Computed values

At the r²SCAN level, EuGe2-type CaSi2 shows an a of 3.883 Å and a lattice constant c of 4.919 Å. Measurements on it find a = 3.85, c = 5.2 Å (diffraction).

At the harmonic transition-state theory on rev-vdW-DF2 level, the reaction cyclo[CCH2CH2CHCCHCH2CH]* + O* → cyclo[CCCH2CH2CCHCH2CH]* + OH* on Ir(111) (remark: this method missed its lab check on barriers) shows a base-10 logarithm of the per-site forward rate constant in s⁻¹ at 200 °C and unit coverages of 0.5, a base-10 logarithm of the per-site forward rate constant in s⁻¹ at 300 °C and unit coverages of 2.8, a base-10 logarithm of the per-site forward rate constant in s⁻¹ at 400 °C and unit coverages of 4.4 and a log10 of the reverse rate coefficient in s⁻¹ per surface site at 300 °C, for unit coverages of the reacting species of 2.2.

According to LAK + Boltzmann transport with a constant mean free path, Au7Rb3 (Cmmm) (crystal structure from r2SCAN, cell edges a, c, b in order of increasing length) (remark: not checked against measurements) has a Δρ_⊥/ρ_0 (orbital, averaged over three axes, Bλ = 100 T·nm) of 2.0 %, a Δρ_⊥/ρ_0 (orbital, averaged over three axes, Bλ = 1000 T·nm) of 59 %, a longitudinal orbital magnetoresistance Δρ/ρ at Bℓ = 100 T nm, averaged over three axes of 0.78 % and a longitudinal orbital magnetoresistance Δρ/ρ at Bℓ = 1000 T nm, averaged over three axes of 16 %.

According to HSE06, a complex of substitutional nitrogen and substitutional gold in diamond cubic Si (Fd-3m) (charge -1, spin 1/2, about Cs symmetry, nucleus: Si with 4 Si at 2.35 to 2.37 Å, 3.78 Å from the atom with the most spin, mean of 2 alike) has a local spin population from Voronoi analysis of 0.045 electrons, a s-orbital spin population in the atom's PAW sphere of 0.003 electrons, a site-projected net spin of p character (PAW sphere) of 0.009 electrons and a d-orbital spin population in the atom's PAW sphere of 0.004 electrons.

According to LDA, antipolar orthorhombic (Pbca) ZrO2 with Al on 6.25% of the cation sites, Ge on 3.12% of the cation sites and compensating vacancies on 1.56% of the O sites (stress-free, one quasi-random Zr29Al2GeO63 cell) (remark: not checked against measurements; the polar phase is strongly distorted) has an energy relative to the polar orthorhombic Pca2_1 phase of 17.8 meV per formula unit.

At the vdW-DF2 level, EtCOOH adsorbed on bare Cu(111) (molecular adsorbate, areal density 1.14 nm⁻²) (remark: the same calculation in r2SCAN+rVV10 missed its lab check) shows a ΔE_ads (negative means binding) of -0.38 eV.

At the rev-vdW-DF2 level, Ti in place of one Ni atom 2.1 Å below the Al/Ni-terminated NiAl(110) surface (remark: this method missed its lab check on pure metals) shows a ΔE for host + Ti(s) → host with Ti replacing one Ni + Ni(s, ferromagnetic) of 1.38 eV and an energy change on moving the impurity to this site from an equivalent site 4.2 Å below the surface of -0.24 eV.

At the RPBE level, Rh self-interstitial diffusion along the Σ5(310)[001] symmetric tilt grain boundary of CsCl-type RhAl (remark: not checked against measurements; a path might leave an antisite behind; may depend on the cell's width) shows an activation energy for migration along [1-30] of 3.78 eV, a lowest-direction migration energy relative to bulk of 1.34 eV and a migration barrier in the easiest direction minus the bulk's, plus the segregation energy of -4.64 eV.